Computed values

Within EAM (force field), Ta3W2Mo (P2/m) is found to have a lowest optical phonon at the zone centre (negative if imaginary) of 79.32 cm⁻¹.

Zr2VCN (C2) was studied in r2SCAN meta-GGA, where its volume equals 13.2 Å³ per atom.

Within HSE12s, InPO4 (C2221) is found to have a calculated smallest direct gap of 5.551 eV.

Within r²SCAN+D3(BJ), Mg2HfO4 (C2/m) (-2.25% biaxial strain in the (100) plane, other dimensions held) is found to have a calculated smallest direct gap of 4.598 eV.

Within vdW-DF3-opt2, HfTiAg (P4/nmm) is found to have a formation energy of -0.10 eV per atom.

WAu4 (R-3m) was studied in HSE06 hybrid DFT, where its lowest optical phonon at the zone centre (negative if imaginary) equals 30.07 cm⁻¹.

ZrAuIn (Cmcm) was studied in PET-OMAD-S (machine-learned potential), where its volume equals 19.9 Å³ per atom.

CdAs2PbO6 (R3) was studied in r²SCAN+rVV10, where its formation energy equals -1.18 eV per atom.

Within GGA-PBEsol, Zn2P2O7 (zinc pyrophosphate) (C2/c) is found to have a volume of 11.2 Å³ per atom. Experimentally, Zn2P2O7 (C2/c) has a volume of 10.96 Å³/atom (diffraction).

Na2BaSrAs2 (P-4m2) was studied in LDA (VWN), where its hole mass (harmonic mean over directions) equals 1.081 m_e.

ZrTiVS6 (P3m1) was studied in rVV10, where its lowest optical phonon at the zone centre (negative if imaginary) equals -141.3 cm⁻¹.

Within r2SCAN meta-GGA, RbK3Zn2Se4 (Cm) is found to have a mean electron effective mass of 0.26 electron masses.

Within MS-B86bl, PdF4 (palladium tetrafluoride) (Fdd2) (remark: doubtful: it relaxed to a cell whose proportions differ from the given one's by over 8%) is found to have a calculated band gap of 1.30 eV.

Within mBEEF, HfTiMn4 (F-43m) (remark: doubtful) is found to have a volume of 13.2 Å³ per atom.

Ba2Cu3S5 (Cmmm) (+1% biaxial strain in the (001) plane) was studied in HISS (remark: doubtful: it relaxed to a cell whose proportions differ from the given one's by over 8%), where its density of states within about 0.2 eV of the Fermi level equals 0.095 states/eV per atom, its energy relative to the unstrained cell equals 2.109 meV/atom and its mean in-plane stress, positive in tension equals 1.353 GPa.

Within MACE-MPA-0 (machine-learned potential), BaSrCa2As2O (I4mm) is found to have a bulk modulus of 44 GPa.